Calculated properties

DFT (LDA) run on monoclinic CaCN2 (calcium cyanamide) (#12) finished: V/N = 13.7 Å3/atom; vs experimental value: CaCN2 (R-3m): volume = 14.54 Å³/atom (diffraction)
PET-MAD-S 1.6 (machine-learned potential) run on cubic CaSrMgMoO6 (#216) finished: V/N = 12.0 Å3/atom
DFT-HSE06 run on tetragonal LaTi2NiPd (#107) finished: V/N = 19.5 Å3/atom
BEEF-vdW run on Mg2LaZnP3 (P63/mmc) finished: V/N = 23.0 Å3/atom